NiPd2Au2 (#139); r2SCAN+rVV10; density ρ: 14.80 g/cm³; decomposition energy (negative if stable): 47 meV per atom; E_coh: 4.33 eV/atom; density of states at the Fermi energy: 0.53 per eV per atom
Be2GeSiN4 (#82), neutral vacant silicon site, Si-rich conditions; r2SCAN; defect formation enthalpy ΔHf: 9.99 eV
Sr10(AsO4)6(O2) (#174); r2SCAN+rVV10; V/N: 15.3 Å³ per atom
NiPtZn3Si (F-43m); r2SCAN; magnetic moment: 0.00 μB/atom
MgCr3N4 (#65); r2SCAN; magnetic moment: 0.00 μB/atom
MnTiN2 (#33); r2SCAN; V/N: 12.2 Å³ per atom
VMo2S4 (#12); HSE06; computed energy band gap: 0.83 eV
SrHfF6 (Fm-3m); HSEsol; V/N: 21.1 Å³ per atom [experiment: SrHfF6 (P21/c): volume 15.94 Å³/atom (293 K, diffraction)]